Simulation summary

DFT (PBEsol) predicts that B1 yttrium monoantimonide has a density of 6.110 g/cm3, a mean NN distance of 3.059 Å, a lattice parameter along the a axis of 6.118 Å and a mean bond length between the Y site and its 6 nearest neighbours of 3.059 Å. In experiments on it, the density is 5.97 g/cm³ (cubic) and a = 6.165 Å (NaCl type).

r2SCAN meta-GGA predicts that TiTaGeSi3 (C222) has an E_form of -0.43 eV per atom.

DFT (PBEsol) gives AsFe₂SbO₆ (R3m) (remark: not the ground state) a magnetic moment per atom of 0.99 μ_B/atom.

DFT (PBEsol) gives Al₆P₄SbAs (Cm) a mean bond length between the Al site and its 4 nearest neighbours of 2.433 Å.

spline MEAM (force field) gives elemental silicon-III an average volume per atom of 17.2 A^3/atom. Measurements on Si (Ia-3) find a volume of 18.26 Å³/atom (diffraction).

WC predicts that GaCu₂Co (P4mm) has a calculated band gap of 0.00 eV.

mBJ predicts that hexagonal GaInO₃ has a CBM effective mass of 0.31 m_e.

GFN1-xTB (tight binding) predicts that AlGa₂As₃ (I4̄m2) has a Voigt–Reuss–Hill shear modulus of 29.02 GPa, an E_VRH of 74.84 GPa, a Poisson's ratio from the Hill-averaged bulk and shear moduli of 0.289, a Vickers hardness (empirical model) of 4.383 GPa, a longitudinal acoustic velocity (polycrystalline average) of 4.583 km/s and a polycrystalline transverse sound velocity of 2.495 km/s.

r2SCAN meta-GGA gives Cd₂Mg₂SSeTe₂ (Pmm2) an average volume per atom of 29.8 A^3/atom.

DFT (PBEsol) gives ZrO₂ (zirconium oxide) (P4₂/mnm) (on the lattice of SnO2) a mean NN distance of 2.059 Å and a mean bond length between the Zr site and its 6 nearest neighbours of 2.070 Å.

r2SCAN meta-GGA predicts that Cu₃CsS₂ (P3̄m1) has a CBM effective mass of 0.45 m_e.

PET-OMAD-S (machine-learned potential) predicts that ordered Mg₀.₅Zn₀.₅O (P3m1) (+2.4% biaxial strain in the (0001) plane) has an average volume per atom of 12.0 A^3/atom.

DFT (PBEsol) gives cubic SrF2 (Fm-3m) a static εr of 7.3. Experiment gives SrF2 (Fm-3m) a static permittivity of 6.3 (fluorite, 200 K).

DFT-LDA predicts that Fe6PtNi (P4/mmm) has a magnetic moment per atom of 2.04 μ_B/atom.

HSE06@PBE predicts that Sn3PtS7Se (R3m) (+1% uniaxial strain along [0001], other dimensions held) has a calculated band gap of 1.52 eV.

DFT (PBE) predicts that ordered Ta₀.₅Nb₀.₅O₂ (Cmmm) (at 6 GPa) has an average volume per atom of 11.9 A^3/atom.

r2SCAN meta-GGA gives Ga₃Y (Pm3̄m) a bulk modulus B0 of 75 GPa.

GLLB-SC predicts that ordered Mg₀.₃₇₅Cd₀.₆₂₅Te (Amm2) (Amm2 order with 54% unlike pairs) has a harmonic mean of the directional hole effective masses of 0.318 m_e.

DFT (PBE) gives Ga₄CdMgO₈ (F4̄3m) (remark: without LO-TO splitting) a maximum zone-center phonon frequency (no LO-TO splitting) of 708 1/cm.

WC gives NiPdCoFe (Pmmm) a density of states N(E) averaged over approximately EF ± 0.2 eV of 0.697 states/eV per atom, a spin polarisation in the vicinity of the Fermi level of -59.03 % and a largest on-site spin moment of 2.862 μ_B.

r2SCAN meta-GGA predicts that Ni2FeMo (P4/mmm) has a density of states N(E) averaged over approximately EF ± 0.2 eV of 0.655 states/eV per atom, an average band velocity magnitude at EF of 3.954 10⁵ m/s, a spin polarisation in the vicinity of the Fermi level of -12.96 % and a largest on-site spin moment of 3.013 μ_B.

r2SCAN meta-GGA predicts that ordered Nb₀.₅Ta₀.₅C (R3̄m) has a density of states N(E) averaged over approximately EF ± 0.2 eV of 0.327 states/eV per atom and an average band velocity magnitude at EF of 7.680 10⁵ m/s.

DFT (PBE) predicts that tetragonal barium titanium oxide (+1.6% uniaxial strain along [001]) has a calculated direct band gap of 2.399 eV. In experiments on unstrained BaTiO3 (tetragonal, P4mm), the smallest direct gap is 3.13 eV (single crystal, 298 K, from k^2 extrapolation, optical absorption edge).

r2SCAN meta-GGA predicts that HfNiAgF₇ (Cmcm) has a magnetic moment per atom of 0.20 μ_B/atom.